First-principles data

cubic NiNdO3, at 3 GPa
functional: DFT-PBEsol
atomic volume: 10.3 Å3/atom
lab value: NiNdO3 (Pnma) at ambient pressure: volume = 11.03 Å³/atom (diffraction)